DFT results

Formula; Symmetry; Case; Theory; Mean atomic volume [Å³ per atom]; lab value
WP2; C2/m; at 4.5 GPa; PET-OMat-S (machine-learned potential); 14.5; WP2 (C2/m) at ambient pressure: volume = 14.60 Å³/atom (diffraction)
Al7Te10; R32; +1% (10-10) biaxial strain; PBEsol; 32.0; -
BaFCl; P4/nmm; -; PBE; 24.1; volume = 23.56 Å³/atom (diffraction)
ordered W0.75Mo0.25Se2; Imm2; -0.5% (001) biaxial strain; GFN1-xTB (tight binding); 18.9; -
2H delafossite silver aluminum oxide; -; +4.5% (0001) biaxial strain; PBEsol; 11.8; unstrained AgAlO2 (P63/mmc): volume = 11.09 Å³/atom (diffraction)
Mg3Se2S; Cmc2_1; +1% (010) biaxial strain; PBEsol; 25.1; -
RhAg3Sn4; P2/m; -; PBEsol; 21.3; -
Al8MoTi3; Amm2; -; EAM (force field); 17.1; -